Q: What does r2SCAN+rVV10 give for m-HfO2?
A: The shear modulus of elasticity is 105 GPa and the modulus of elasticity in tension is 266 GPa.
Experiment gives it a shear modulus of 109.2 GPa (powder, sonic resonance at room temperature) and a Young's modulus of 240 GPa (monoclinic, 298 K).

Q: What does r2SCAN meta-GGA give for Ba2CoRuO6 [P63/mmc]?
A: The calculated E_g^dir is 0.89 eV.